Relaxed structures from a DFT study of Zn on Zr's site in ZrO2 (Pca21)

They can include metastable forms and reference structures, such as a clean host or a free molecule. Learned potentials proposed many of the starting structures, and made any amorphous part.

A periodic cell (O64ZnZr31, charge +1, atomic moments summing to 0.8 μB), relaxed in r2SCAN:
96
Lattice="10.5722 0 0 5.2861 -10.1442 0 5.2861 0 -10.1948" pbc="T T T"
Zr 13.372 -6.136 -10.17
Zr 15.993 -3.847 -10.176
Zn 10.65 -9.296 -10.132
Zr 18.51 -6.206 -10.084
O 19.882 -9.977 -8.9
O 14.645 -9.948 -8.93
O 11.95 -5.251 -8.887
O 17.239 -5.226 -8.858
O 14.61 -4.888 -8.886
O 9.288 -4.824 -8.894
O 6.706 -0.196 -8.882
O 11.967 -0.17 -8.932
O 8.747 -7.291 -8.454
O 16.587 -7.879 -8.444
O 13.831 -7.288 -8.397
O 11.263 -2.886 -8.383
O 13.901 -2.2 -8.356
O 11.395 -7.849 -8.313
O 5.973 -2.873 -8.344
O 8.618 -2.149 -8.344
Zr 18.356 -8.976 -7.691
Zr 5.104 -1.162 -7.653
Zr 10.411 -1.193 -7.657
Zr 13.074 -9.033 -7.626
Zr 15.669 -6.247 -7.598
Zr 10.355 -6.144 -7.604
Zr 13.032 -3.867 -7.603
Zr 7.743 -3.824 -7.607
O 14.447 -9.983 -6.375
O 9.148 -9.94 -6.366
O 6.497 -0.181 -6.356
O 11.809 -0.191 -6.403
O 6.457 -5.246 -6.345
O 11.759 -5.245 -6.312
O 9.106 -4.891 -6.341
O 14.39 -4.901 -6.333
O 7.213 -7.93 -5.932
O 15.124 -7.282 -5.851
O 12.531 -7.981 -5.761
O 9.856 -7.264 -5.845
O 7.209 -2.875 -5.79
O 12.488 -2.875 -5.81
O 4.564 -2.191 -5.83
O 9.865 -2.206 -5.826
Zr 16.034 -8.975 -5.148
Zr 10.738 -8.945 -5.091
Zr 8.077 -6.297 -5.086
Zr 5.422 -3.871 -5.087
Zr 8.098 -1.184 -5.081
Zr 13.387 -1.193 -5.119
Zr 13.363 -6.28 -5.046
Zr 10.728 -3.866 -5.03
O 11.985 -0.206 -3.863
O 9.346 -9.974 -3.824
O 14.657 -9.949 -3.844
O 12.019 -5.267 -3.76
O 6.723 -5.246 -3.813
O 9.354 -4.904 -3.794
O 14.659 -4.878 -3.783
O 6.706 -0.199 -3.814
O 6.091 -7.923 -3.45
O 11.296 -7.938 -3.265
O 8.668 -7.305 -3.309
O 5.999 -2.871 -3.273
O 3.343 -2.214 -3.278
O 8.665 -2.198 -3.292
O 14.018 -7.288 -3.221
O 11.3 -2.899 -3.213
Zr 7.749 -9.033 -2.621
Zr 13.069 -8.978 -2.566
Zr 5.237 -6.262 -2.628
Zr 7.768 -3.855 -2.551
Zr 5.114 -1.188 -2.556
Zr 10.388 -6.267 -2.542
Zr 13.07 -3.909 -2.497
Zr 10.414 -1.152 -2.531
O 14.35 -10.037 -1.329
O 9.124 -9.934 -1.267
O 6.505 -5.188 -1.275
O 1.28 -0.215 -1.309
O 6.453 -0.164 -1.27
O 11.731 -5.266 -1.216
O 3.873 -5.163 -1.221
O 9.137 -4.843 -1.245
O 7.039 -7.731 -0.933
O 5.566 -7.586 -0.848
O 4.525 -2.239 -0.765
O 12.581 -7.931 -0.727
O 9.735 -7.286 -0.732
O 1.965 -2.941 -0.663
O 7.196 -2.857 -0.726
O 9.873 -2.17 -0.701
Zr 10.72 -8.954 -0.021
Zr 5.424 -3.882 -0.001
Zr 2.773 -1.16 -0.011
Zr 8.066 -1.17 -0.004

A periodic cell (O128ZnZr63, charge -2), relaxed in r2SCAN with forces of up to 0.12 eV/Å left:
192
Lattice="0 10.1442 10.1948 0 10.1442 -10.1948 -10.5722 10.1442 0" pbc="T T T"
O -1.241 10.357 -8.965
O -3.872 15.032 -8.919
O -6.505 15.4 -8.923
O -9.121 20.065 -8.874
O -7.214 18.085 -8.359
O -1.952 13.057 -8.337
Zr -0.157 9.017 -7.714
Zr -2.78 11.315 -7.692
Zr -5.445 14.029 -7.659
Zr -8.1 16.41 -7.648
O -1.411 10.343 -6.39
O -4.074 15.027 -6.372
O -6.717 15.396 -6.37
O -9.358 20.092 -6.353
O -0.706 7.958 -5.826
O -3.338 12.327 -5.819
O -5.987 13.022 -5.825
O -0.698 13.051 -5.775
O -8.631 17.396 -5.81
O -3.361 17.409 -5.837
O -5.997 18.099 -5.821
O -8.608 22.457 -5.759
Zr -2.463 8.962 -5.124
Zr -5.114 11.321 -5.112
Zr -7.775 14.027 -5.093
Zr -2.483 14.027 -5.101
Zr -10.419 16.404 -5.095
Zr -5.125 16.401 -5.106
Zr -7.777 19.107 -5.108
Zr -10.401 21.478 -5.113
O -1.214 5.245 -3.811
O -3.851 9.953 -3.83
O -6.494 10.321 -3.829
O -1.215 10.333 -3.834
O -9.13 15.039 -3.818
O -3.858 15.034 -3.822
O -6.497 15.405 -3.822
O -1.211 15.396 -3.814
O -9.15 20.1 -3.815
O -3.863 20.094 -3.826
O -6.51 20.479 -3.823
O -9.146 25.178 -3.808
O -1.935 7.953 -3.282
O -4.575 12.332 -3.281
O -7.213 13.022 -3.28
O -1.945 13.03 -3.26
O -9.871 17.412 -3.273
O -4.586 17.408 -3.278
O -7.232 18.1 -3.275
O -1.927 18.069 -3.323
O -9.879 22.47 -3.254
O -7.235 23.181 -3.259
Zr -2.804 6.249 -2.557
Zr -5.453 8.961 -2.556
Zr -0.164 8.963 -2.561
Zr -2.806 11.325 -2.564
Zr -5.457 14.026 -2.553
Zr -0.168 14.033 -2.551
Zr -8.098 16.394 -2.555
Zr -2.8 16.412 -2.556
Zr -5.46 19.105 -2.558
Zr -8.1 21.475 -2.557
Zr -0.175 3.835 -2.503
Zr -8.139 11.326 -2.508
O -1.539 20.356 -1.37
O -1.437 5.28 -1.265
O -4.064 9.956 -1.28
O -1.43 10.332 -1.282
O -6.685 10.352 -1.275
O -4.076 15.025 -1.271
O -9.368 15.051 -1.273
O -6.723 15.398 -1.275
O -1.435 15.396 -1.271
O -9.369 20.105 -1.274
O -4.132 20.111 -1.274
O -6.741 20.472 -1.273
O -9.363 25.166 -1.266
O -8.638 12.369 -0.761
O -0.751 2.886 -0.742
O -3.357 7.27 -0.735
O -6.003 7.956 -0.738
O -0.712 7.961 -0.728
O -3.349 12.328 -0.73
O -5.978 13.034 -0.72
O -0.711 13.028 -0.721
O -8.649 17.414 -0.73
O -3.364 17.408 -0.74
O -6.009 18.091 -0.728
O -0.712 18.071 -0.724
O -8.641 22.478 -0.721
O -3.377 22.47 -0.728
O -6.007 23.172 -0.734
O -8.622 27.52 -0.695
Zr -2.453 3.856 -0.008
Zr -5.13 6.262 -0.013
Zr -7.807 9.001 -0.017
Zr -2.487 8.961 -0.013
Zr -5.129 11.326 -0.012
Zr -7.788 14.006 -0.011
Zr -2.488 14.03 -0.01
Zr -10.421 16.395 -0.008
Zr -5.128 16.395 -0.012
Zr -7.78 19.099 -0.011
Zr -2.474 19.13 -0.017
Zr -10.416 21.475 -0.013
Zr -5.141 21.475 -0.011
Zr -7.772 24.183 -0.009
Zr -10.409 26.552 0.006
Zn -10.403 11.478 0.132
O -1.22 5.269 1.278
O -3.863 9.958 1.27
O -6.502 10.331 1.269
O -1.221 10.332 1.264
O -9.15 15.028 1.279
O -3.857 15.034 1.274
O -6.5 15.416 1.284
O -1.221 15.4 1.279
O -9.154 20.101 1.268
O -3.883 20.093 1.265
O -6.514 20.471 1.273
O -9.145 25.163 1.286
O -4.575 7.266 1.814
O -1.937 7.952 1.81
O -4.578 12.339 1.821
O -7.215 13.026 1.818
O -1.939 13.024 1.816
O -9.862 17.41 1.818
O -4.577 17.407 1.821
O -7.225 18.101 1.823
O -1.928 18.104 1.825
O -9.869 22.475 1.817
O -4.578 22.474 1.819
O -7.215 23.163 1.808
O -9.872 27.543 1.834
O -9.853 12.346 1.973
Zr -2.805 6.245 2.532
Zr -5.462 8.959 2.533
Zr -0.168 8.959 2.53
Zr -8.117 11.323 2.531
Zr -2.812 11.328 2.537
Zr -5.455 14.036 2.537
Zr -0.163 14.033 2.543
Zr -8.095 16.398 2.543
Zr -2.8 16.412 2.541
Zr -5.447 19.106 2.538
Zr -8.093 21.473 2.532
Zr -0.163 3.885 2.559
O -1.438 5.271 3.838
O -4.075 9.959 3.818
O -6.713 10.329 3.824
O -1.429 10.325 3.804
O -9.354 15.038 3.841
O -4.073 15.033 3.822
O -6.717 15.406 3.827
O -1.432 15.404 3.827
O -9.353 20.1 3.808
O -4.056 20.096 3.81
O -6.709 20.479 3.817
O -9.372 25.174 3.832
O -0.706 7.953 4.348
O -0.719 13.018 4.35
O -8.637 22.486 4.341
O -3.356 12.333 4.363
O -5.993 13.034 4.371
O -8.635 17.412 4.377
O -3.35 17.406 4.371
O -5.992 18.099 4.367
Zr -2.474 8.955 5.09
Zr -5.129 11.328 5.086
Zr -7.768 14.035 5.104
Zr -2.478 14.028 5.093
Zr -10.415 16.417 5.112
Zr -5.126 16.402 5.089
Zr -7.766 19.117 5.095
Zr -10.41 21.467 5.077
O -1.212 10.335 6.341
O -9.152 20.117 6.348
O -3.86 15.031 6.367
O -6.5 15.406 6.373
O -4.601 12.336 6.907
O -1.951 13.017 6.902
O -9.866 17.414 6.935
O -4.579 17.405 6.915
O -7.223 18.098 6.914
O -9.86 22.493 6.868
Zr -2.804 11.314 7.645
Zr -5.447 14.034 7.638
Zr -0.153 9.014 7.687
Zr -8.1 16.416 7.656
O -4.074 15.031 8.915
O -6.714 15.401 8.922
O -9.292 20.036 8.895

A periodic cell (O128ZnZr63), relaxed in r2SCAN:
192
Lattice="0 10.1442 10.1948 0 10.1442 -10.1948 -10.5722 10.1442 0" pbc="T T T"
O -1.277 10.291 -8.894
O -3.898 15.072 -8.878
O -6.507 15.406 -8.908
O -9.139 20.048 -8.874
O -1.898 13.019 -8.421
O -7.212 18.087 -8.382
Zr -0.163 8.964 -7.655
Zr -2.783 11.311 -7.672
Zr -5.466 14.036 -7.635
Zr -8.093 16.408 -7.646
O -1.422 10.337 -6.358
O -4.083 15.041 -6.356
O -6.725 15.392 -6.356
O -9.354 20.092 -6.347
O -0.713 7.959 -5.816
O -3.353 12.343 -5.845
O -5.994 13.016 -5.839
O -0.715 13.04 -5.788
O -8.632 17.409 -5.814
O -3.357 17.414 -5.805
O -6.001 18.1 -5.823
O -8.603 22.458 -5.741
Zr -2.477 8.958 -5.099
Zr -5.111 11.328 -5.112
Zr -7.769 14.005 -5.104
Zr -2.494 14.033 -5.092
Zr -10.407 16.418 -5.115
Zr -5.137 16.406 -5.089
Zr -7.769 19.123 -5.107
Zr -10.405 21.477 -5.103
O -1.187 5.276 -3.799
O -3.862 9.958 -3.823
O -6.507 10.321 -3.84
O -1.219 10.328 -3.816
O -9.128 15.041 -3.825
O -3.869 15.031 -3.811
O -6.508 15.402 -3.809
O -1.22 15.396 -3.808
O -9.149 20.102 -3.812
O -3.855 20.095 -3.823
O -6.499 20.493 -3.821
O -9.144 25.176 -3.805
O -1.938 7.936 -3.272
O -4.574 12.335 -3.286
O -7.197 13.001 -3.309
O -1.947 13.024 -3.263
O -9.851 17.417 -3.286
O -4.587 17.409 -3.263
O -7.217 18.125 -3.267
O -1.926 18.082 -3.297
O -9.876 22.475 -3.252
O -7.215 23.184 -3.246
Zr -0.041 3.891 -2.633
Zr -5.444 8.955 -2.566
Zr -0.167 8.959 -2.562
Zr -8.111 11.264 -2.622
Zr -5.464 14.024 -2.558
Zr -8.084 16.439 -2.553
Zr -2.805 16.404 -2.557
Zr -5.444 19.123 -2.552
Zr -8.098 21.478 -2.558
Zr -2.774 6.23 -2.511
Zr -2.809 11.328 -2.549
Zr -0.168 14.032 -2.544
O -4.077 9.948 -1.271
O -1.437 10.311 -1.269
O -6.713 10.375 -1.285
O -4.082 15.012 -1.258
O -9.34 15.112 -1.287
O -6.69 15.446 -1.264
O -1.438 15.401 -1.262
O -9.37 20.1 -1.273
O -4.096 20.138 -1.27
O -1.5 20.386 -1.326
O -6.723 20.489 -1.275
O -9.367 25.17 -1.261
O -1.407 4.989 -1.237
O -8.815 12.571 -0.914
O -0.746 7.883 -0.77
O -10.296 12.732 -0.822
O -3.331 7.228 -0.697
O -5.994 7.983 -0.739
O -3.395 12.345 -0.733
O -6.116 13.001 -0.745
O -0.732 13.015 -0.728
O -8.639 17.431 -0.715
O -3.354 17.407 -0.739
O -5.988 18.118 -0.714
O -0.701 18.088 -0.708
O -8.634 22.479 -0.72
O -3.216 22.497 -0.725
O -5.96 23.181 -0.72
O -8.632 27.542 -0.706
Zr -5.166 6.299 0.009
Zr -7.798 8.998 -0.02
Zr -2.497 8.962 -0.004
Zr -5.143 11.329 -0.009
Zr -2.491 14.034 -0.001
Zr -7.73 14.157 0.034
Zr -10.419 16.391 0.013
Zr -5.099 16.424 -0.009
Zr -7.764 19.116 -0.01
Zr -2.483 19.111 -0.003
Zr -10.414 21.474 -0.012
Zr -5.114 21.481 -0.006
Zr -7.768 24.182 -0.006
Zr -10.413 26.542 0.01
Zr -2.616 3.941 0.11
Zn -10.464 11.069 0.186
O -1.248 5.276 1.286
O -3.873 9.968 1.268
O -6.519 10.34 1.266
O -1.222 10.326 1.261
O -9.155 15.041 1.292
O -3.865 15.03 1.291
O -6.505 15.437 1.286
O -1.219 15.388 1.285
O -9.148 20.102 1.261
O -3.877 20.105 1.277
O -6.487 20.49 1.264
O -9.138 25.161 1.284
O -4.576 7.289 1.829
O -1.938 7.969 1.82
O -4.586 12.342 1.821
O -7.218 13.045 1.796
O -1.938 13.018 1.819
O -9.867 17.409 1.815
O -4.572 17.409 1.824
O -7.229 18.119 1.846
O -1.931 18.07 1.83
O -9.867 22.473 1.812
O -4.527 22.53 1.776
O -7.204 23.163 1.808
O -9.875 27.523 1.852
O -9.846 12.325 2.003
Zr -5.468 8.976 2.544
Zr -0.162 8.965 2.532
Zr -8.122 11.344 2.547
Zr -2.811 11.329 2.54
Zr -0.157 14.029 2.546
Zr -5.439 19.108 2.535
Zr -8.084 21.467 2.518
Zr -0.155 3.867 2.566
Zr -2.801 6.293 2.583
Zr -5.448 14.036 2.561
Zr -8.096 16.419 2.572
Zr -2.8 16.394 2.557
O -1.441 5.261 3.847
O -4.068 9.964 3.822
O -6.707 10.337 3.827
O -1.421 10.328 3.805
O -9.355 15.034 3.846
O -6.71 15.408 3.833
O -1.429 15.396 3.843
O -9.337 20.086 3.798
O -4.057 20.102 3.819
O -6.697 20.475 3.81
O -9.364 25.172 3.834
O -4.065 15.02 3.854
O -0.709 7.944 4.347
O -8.628 22.477 4.305
O -3.335 12.335 4.383
O -5.986 13.032 4.375
O -0.708 13.025 4.362
O -8.64 17.403 4.381
O -3.35 17.406 4.378
O -5.98 18.092 4.376
Zr -10.401 21.459 5.044
Zr -2.466 8.964 5.098
Zr -5.118 11.331 5.094
Zr -7.764 14.038 5.112
Zr -2.461 14.022 5.121
Zr -10.422 16.403 5.117
Zr -5.107 16.399 5.111
Zr -7.749 19.096 5.067
O -9.146 20.086 6.329
O -1.195 10.332 6.351
O -3.824 15.028 6.411
O -6.488 15.405 6.383
O -9.782 22.502 6.767
O -4.551 12.352 6.92
O -9.868 17.41 6.938
O -4.549 17.394 6.947
O -7.211 18.096 6.912
O -1.837 13.007 6.959
Zr -2.77 11.313 7.631
Zr -5.441 14.036 7.648
Zr -0.151 8.993 7.684
Zr -8.104 16.412 7.653
O -6.726 15.412 8.933
O -9.293 20.11 8.89
O -4.106 15.053 8.96

A periodic cell (O128ZnZr63, charge +2), relaxed in r2SCAN:
192
Lattice="0 10.1442 10.1948 0 10.1442 -10.1948 -10.5722 10.1442 0" pbc="T T T"
O -1.251 10.311 -8.904
O -3.886 15.074 -8.882
O -6.5 15.421 -8.911
O -9.181 20.083 -8.879
O -1.719 12.983 -8.489
O -7.232 18.125 -8.355
Zr -0.191 8.945 -7.669
Zr -2.755 11.323 -7.679
Zr -8.089 16.403 -7.65
Zr -5.456 14.045 -7.64
O -1.415 10.338 -6.362
O -4.066 15.045 -6.357
O -6.721 15.384 -6.363
O -9.373 20.067 -6.343
O -6.696 20.404 -6.306
O -3.339 12.354 -5.859
O -0.702 13.027 -5.9
O -0.728 7.946 -5.84
O -5.989 13.014 -5.849
O -8.629 17.39 -5.803
O -3.358 17.424 -5.815
O -5.995 18.066 -5.816
O -8.621 22.42 -5.757
Zr -2.476 8.969 -5.097
Zr -5.11 11.332 -5.117
Zr -7.768 14.003 -5.112
Zr -2.487 14.034 -5.094
Zr -10.417 16.412 -5.124
Zr -5.129 16.388 -5.084
Zr -10.418 21.498 -5.079
Zr -7.768 19.059 -5.04
O -1.182 5.275 -3.793
O -3.864 9.967 -3.823
O -6.511 10.331 -3.841
O -1.222 10.329 -3.815
O -9.136 15.036 -3.836
O -3.863 15.018 -3.801
O -6.508 15.397 -3.81
O -1.214 15.396 -3.823
O -9.147 20.109 -3.811
O -3.849 20.103 -3.822
O -6.483 20.481 -3.798
O -9.136 25.176 -3.818
O -1.934 7.938 -3.277
O -4.58 12.346 -3.286
O -7.202 13.009 -3.302
O -1.926 13.007 -3.31
O -9.846 17.437 -3.307
O -4.582 17.409 -3.266
O -1.925 18.081 -3.298
O -9.87 22.491 -3.265
O -7.191 23.167 -3.294
O -7.201 18.122 -3.247
Zr -0.05 3.878 -2.645
Zr -5.451 8.971 -2.558
Zr -0.169 8.975 -2.563
Zr -8.113 11.267 -2.634
Zr -2.816 11.336 -2.551
Zr -8.101 16.445 -2.583
Zr -2.813 16.406 -2.554
Zr -8.086 21.481 -2.561
Zr -2.767 6.239 -2.504
Zr -5.47 14.024 -2.547
Zr -0.166 14.045 -2.544
Zr -5.422 19.12 -2.533
O -4.082 9.962 -1.271
O -1.444 10.336 -1.276
O -6.723 10.375 -1.274
O -9.36 15.133 -1.312
O -1.444 15.406 -1.269
O -6.706 15.489 -1.276
O -9.369 20.114 -1.279
O -4.084 20.15 -1.269
O -6.718 20.492 -1.269
O -9.362 25.179 -1.271
O -1.406 4.997 -1.229
O -4.105 15.019 -1.239
O -8.855 12.583 -0.975
O -0.76 7.929 -0.769
O -10.33 12.72 -0.825
O -3.331 7.241 -0.693
O -6 7.994 -0.724
O -3.436 12.37 -0.744
O -6.205 13.012 -0.702
O -0.748 13.023 -0.738
O -8.654 17.447 -0.739
O -3.371 17.407 -0.733
O -5.979 18.122 -0.702
O -0.701 18.095 -0.714
O -8.636 22.496 -0.738
O -3.212 22.507 -0.748
O -5.956 23.178 -0.742
O -8.623 27.546 -0.711
Zr -7.837 14.223 -0.089
Zr -5.16 6.295 -0.011
Zr -7.799 8.986 -0.021
Zr -2.511 8.992 -0.007
Zn -10.522 10.941 -0.016
Zr -5.166 11.348 -0.021
Zr -2.494 14.045 -0.003
Zr -5.115 16.42 0.016
Zr -10.43 16.452 0.001
Zr -7.762 19.124 -0.018
Zr -2.491 19.109 -0.017
Zr -10.414 21.485 -0.021
Zr -5.107 21.491 -0.002
Zr -7.762 24.185 -0.009
Zr -10.407 26.545 0.002
Zr -2.607 3.936 0.104
O -1.276 5.34 1.29
O -3.898 10.002 1.271
O -6.538 10.365 1.308
O -1.234 10.353 1.254
O -9.186 15.144 1.25
O -3.831 15.061 1.313
O -6.517 15.256 1.292
O -1.206 15.398 1.284
O -9.141 20.115 1.255
O -3.86 20.113 1.279
O -6.474 20.489 1.269
O -9.13 25.165 1.276
O -7.928 12.972 1.737
O -4.453 22.569 1.748
O -4.585 7.288 1.819
O -1.959 8.008 1.826
O -4.724 12.386 1.802
O -9.382 12.637 1.848
O -1.976 13.029 1.818
O -9.876 17.448 1.82
O -4.588 17.39 1.844
O -7.203 18.083 1.809
O -1.944 18.09 1.812
O -9.867 22.486 1.801
O -7.174 23.157 1.789
O -9.869 27.53 1.843
Zr -0.171 8.995 2.525
Zr -2.835 11.344 2.54
Zr -0.159 14.031 2.541
Zr -5.426 19.119 2.536
Zr -8.081 21.476 2.512
Zr -0.204 4.035 2.566
Zr -2.823 6.33 2.571
Zr -5.451 8.952 2.561
Zr -5.336 14.121 2.64
Zr -8.089 16.433 2.571
Zr -2.775 16.423 2.568
Zr -8.082 11.092 2.656
O -1.419 5.28 3.828
O -4.08 9.982 3.831
O -1.446 10.351 3.795
O -9.343 15.041 3.833
O -6.692 15.411 3.831
O -1.433 15.397 3.848
O -9.341 20.096 3.791
O -4.048 20.121 3.81
O -6.696 20.477 3.805
O -9.367 25.174 3.82
O -4.048 15.056 3.881
O -3.385 12.385 4.34
O -6.052 12.975 4.259
O -8.629 22.482 4.296
O -0.704 7.966 4.356
O -0.72 13.025 4.356
O -8.632 17.408 4.371
O -3.356 17.426 4.382
O -5.982 18.11 4.37
Zr -10.404 21.462 5.033
Zr -2.468 8.971 5.091
Zr -5.12 11.333 5.112
Zr -7.773 14.018 5.095
Zr -2.45 14.027 5.135
Zr -10.408 16.43 5.126
Zr -5.116 16.446 5.144
Zr -7.751 19.109 5.064
O -1.198 10.332 6.34
O -9.151 20.082 6.323
O -3.818 15.045 6.415
O -6.487 15.393 6.374
O -9.789 22.495 6.753
O -4.534 12.37 6.884
O -1.835 13.007 6.944
O -9.858 17.405 6.931
O -7.202 18.093 6.902
O -4.554 17.405 6.964
Zr -0.159 8.974 7.648
Zr -2.769 11.318 7.622
Zr -5.432 14.044 7.641
Zr -8.088 16.404 7.645
O -1.493 10.244 8.855
O -6.715 15.412 8.924
O -9.289 20.089 8.873
O -4.097 15.054 8.957

A periodic cell (O128ZnZr63, charge -1, atomic moments summing to 0.9 μB), relaxed in r2SCAN:
192
Lattice="0 10.1442 10.1948 0 10.1442 -10.1948 -10.5722 10.1442 0" pbc="T T T"
O -1.239 10.351 -8.962
O -3.857 15.033 -8.922
O -6.497 15.401 -8.919
O -9.136 20.091 -8.895
O -7.221 18.096 -8.362
O -1.943 13.061 -8.343
Zr -0.161 9.007 -7.705
Zr -2.779 11.318 -7.691
Zr -5.45 14.03 -7.65
Zr -8.095 16.409 -7.648
O -1.411 10.345 -6.388
O -4.076 15.031 -6.374
O -6.72 15.395 -6.368
O -9.35 20.09 -6.361
O -0.708 7.964 -5.828
O -3.344 12.33 -5.823
O -5.991 13.024 -5.825
O -0.702 13.052 -5.765
O -8.631 17.397 -5.806
O -3.362 17.411 -5.836
O -6 18.098 -5.824
O -8.603 22.455 -5.747
Zr -2.468 8.964 -5.12
Zr -5.115 11.324 -5.113
Zr -7.773 14.023 -5.098
Zr -2.49 14.028 -5.096
Zr -10.418 16.416 -5.107
Zr -5.129 16.4 -5.105
Zr -7.773 19.111 -5.11
Zr -10.401 21.476 -5.111
O -1.207 5.255 -3.815
O -3.861 9.954 -3.832
O -6.508 10.329 -3.829
O -1.222 10.335 -3.835
O -9.14 15.033 -3.817
O -3.866 15.032 -3.822
O -6.506 15.404 -3.821
O -1.215 15.393 -3.811
O -9.153 20.097 -3.82
O -3.86 20.091 -3.828
O -6.508 20.481 -3.823
O -9.145 25.174 -3.804
O -1.937 7.95 -3.285
O -4.583 12.333 -3.282
O -7.224 13.02 -3.278
O -1.952 13.029 -3.256
O -9.87 17.41 -3.274
O -4.589 17.407 -3.278
O -7.231 18.103 -3.274
O -1.927 18.063 -3.33
O -9.88 22.468 -3.25
O -7.226 23.181 -3.253
Zr -0.133 3.866 -2.569
Zr -5.453 8.961 -2.562
Zr -0.17 8.966 -2.567
Zr -2.814 11.326 -2.563
Zr -5.467 14.026 -2.563
Zr -8.096 16.409 -2.559
Zr -2.806 16.407 -2.557
Zr -5.455 19.109 -2.558
Zr -8.1 21.476 -2.56
Zr -2.796 6.248 -2.548
Zr -8.135 11.301 -2.546
Zr -0.169 14.031 -2.549
O -1.543 20.334 -1.379
O -1.427 5.21 -1.263
O -4.071 9.952 -1.279
O -1.435 10.33 -1.284
O -6.699 10.362 -1.274
O -9.37 15.044 -1.268
O -4.091 15.014 -1.267
O -6.721 15.412 -1.273
O -1.442 15.394 -1.268
O -9.37 20.1 -1.278
O -4.126 20.13 -1.276
O -6.738 20.476 -1.275
O -9.364 25.162 -1.263
O -0.662 2.768 -0.762
O -3.349 7.257 -0.728
O -0.722 7.943 -0.743
O -5.998 7.963 -0.739
O -3.374 12.337 -0.732
O -8.712 12.394 -0.748
O -6.047 13.014 -0.73
O -0.721 13.022 -0.72
O -8.645 17.411 -0.729
O -3.366 17.409 -0.745
O -6.005 18.1 -0.726
O -0.709 18.066 -0.722
O -8.635 22.477 -0.719
O -3.302 22.483 -0.719
O -5.981 23.175 -0.727
O -8.619 27.517 -0.695
Zr -2.482 3.894 0.032
Zr -5.136 6.268 -0.012
Zr -7.803 8.993 -0.022
Zr -2.489 8.963 -0.016
Zr -5.132 11.32 -0.011
Zr -2.491 14.033 -0.006
Zr -7.776 14.065 0.007
Zr -10.417 16.403 -0.004
Zr -5.121 16.406 -0.012
Zr -7.775 19.104 -0.012
Zr -2.477 19.123 -0.014
Zr -10.414 21.475 -0.015
Zr -5.135 21.475 -0.005
Zr -7.767 24.183 -0.008
Zr -10.409 26.544 0.006
Zn -10.35 11.395 0.187
O -1.215 5.27 1.278
O -3.867 9.959 1.267
O -6.506 10.332 1.271
O -1.224 10.331 1.258
O -9.151 15.038 1.289
O -3.86 15.035 1.278
O -6.505 15.415 1.278
O -1.22 15.399 1.282
O -9.151 20.104 1.262
O -3.879 20.098 1.266
O -6.506 20.478 1.267
O -9.139 25.162 1.288
O -4.578 7.264 1.815
O -1.938 7.955 1.808
O -4.582 12.341 1.818
O -7.218 13.034 1.817
O -1.94 13.025 1.821
O -9.861 17.414 1.813
O -4.577 17.407 1.821
O -7.225 18.106 1.827
O -1.929 18.103 1.829
O -9.87 22.475 1.818
O -4.567 22.485 1.812
O -7.213 23.165 1.811
O -9.869 27.546 1.836
O -9.853 12.348 2.007
Zr -2.804 6.26 2.547
Zr -5.461 8.959 2.539
Zr -0.166 8.964 2.525
Zr -8.104 11.333 2.545
Zr -2.812 11.329 2.536
Zr -5.452 14.037 2.545
Zr -0.162 14.033 2.545
Zr -2.8 16.409 2.543
Zr -5.443 19.109 2.534
Zr -8.091 21.472 2.527
Zr -0.161 3.891 2.579
Zr -8.094 16.408 2.556
O -1.44 5.272 3.843
O -4.071 9.963 3.816
O -6.706 10.332 3.826
O -1.424 10.329 3.8
O -9.353 15.04 3.849
O -4.07 15.03 3.83
O -6.711 15.409 3.827
O -1.432 15.405 3.83
O -9.348 20.097 3.799
O -4.054 20.099 3.81
O -6.703 20.48 3.813
O -9.369 25.176 3.833
O -0.705 7.952 4.343
O -8.635 22.484 4.335
O -3.347 12.334 4.371
O -5.988 13.034 4.374
O -0.714 13.027 4.364
O -8.637 17.412 4.377
O -3.351 17.409 4.371
O -5.988 18.102 4.368
Zr -2.473 8.956 5.085
Zr -5.124 11.328 5.089
Zr -7.765 14.039 5.109
Zr -2.478 14.033 5.096
Zr -10.417 16.416 5.121
Zr -5.121 16.403 5.094
Zr -7.761 19.113 5.084
Zr -10.408 21.463 5.06
O -1.21 10.338 6.336
O -9.151 20.114 6.337
O -3.85 15.034 6.377
O -6.495 15.405 6.375
O -4.584 12.339 6.914
O -1.922 13.027 6.932
O -9.864 17.41 6.936
O -4.574 17.403 6.925
O -7.221 18.099 6.912
O -9.846 22.491 6.853
Zr -2.791 11.307 7.633
Zr -5.442 14.034 7.64
Zr -0.157 9.003 7.684
Zr -8.101 16.41 7.654
O -4.074 15.034 8.926
O -6.713 15.402 8.923
O -9.285 20.038 8.88
